DFT results

rhombohedral KSScSe (R3m) | DFT-r2SCAN | formation enthalpy: -1.96 eV atom⁻¹
monoclinic C8H6N2S6 (P21/c), at 0.5 GPa | r2SCAN+D3(BJ)-ATM | volume per atom: 13.0 A^3/atom; vs lab value: C8H6N2S6 (P21/c) at ambient pressure: volume 13.60 Å³/atom (150 K, diffraction)
rock-salt neptunium monosulfide | LDA+SOC | total magnetic moment per atom: 1.33 Bohr magnetons per atom
tetragonal AlAuSe4Ti (I-4) | optB88-vdW | volume per atom: 26.1 A^3/atom
cubic Ca8Rh (Fm-3m) | vdW-DF-cx | formation enthalpy: -0.12 eV atom⁻¹
Cs3PbSb3 (Cm) | DFT-r2SCAN | N(E) within ~0.2 eV of E_F: 0.096 states/eV per atom
orthorhombic Co3Pt2W3 (Pmm2) | DFT-r2SCAN | formation enthalpy: 0.10 eV atom⁻¹
Sc6TeS4 (C2/m) | HISS | volume per atom: 19.6 A^3/atom